First-principles data

LAK run on pyrite-type osmium diselenide finished: ΔEf = -0.17 eV per atom; vs measured: formation enthalpy = -136 kJ/mol (powder, 298 K, torsion effusion decomposition pressures)
r²SCAN+D3 run on KH [Fm-3m] finished: ΔEf = -0.33 eV per atom; vs measured: formation enthalpy = -58 kJ/mol (cubic)
HSEsol run on CsHoZnTe3 [Cmcm] finished: ΔEf = -1.28 eV per atom
HSE06 hybrid DFT run on Al4W [Cm] finished: ΔEf = -0.19 eV per atom
HSEsol run on A15 V3Ge finished: ΔEf = -0.47 eV per atom; vs measured: formation enthalpy = -141.2 kJ/mol (cubic, 298 K)
r2SCAN meta-GGA run on NiSO4 [Cmcm] finished: ΔEf = -1.39 eV per atom; vs measured: formation enthalpy = -873.2 kJ/mol (orthorhombic, 298 K)
LAK run on rutile GeO2 [P42/mnm] finished: ΔEf = -1.82 eV per atom; vs measured: formation enthalpy = -580.1 kJ/mol (298.15 K)
HSEsol run on L12 Cu3Au [Pm-3m] finished: ΔEf = -0.07 eV per atom; vs measured: formation enthalpy = -28.45 kJ/mol (quoted from Orr)
HSEsol run on Zn2CaN2 [P-3m1] finished: ΔEf = -0.50 eV per atom
r²SCAN, corrected for spin-orbit coupling run on β-CdTeO3 [Pnma] finished: ΔEf = -1.23 eV per atom; vs measured: CdTeO3 (phase not stated): formation enthalpy = -645.6 kJ/mol (crystalline)
optB88-vdW run on zinc-blende cadmium monosulfide [F-43m] finished: ΔEf = -0.68 eV per atom; vs measured: formation enthalpy = -148 kJ/mol (give or take 0.022, at 298 K, by oxide melt solution calorimetry)
DFT (PBE) run on NaCl-type ytterbium(III) phosphide finished: ΔEf = -1.19 eV per atom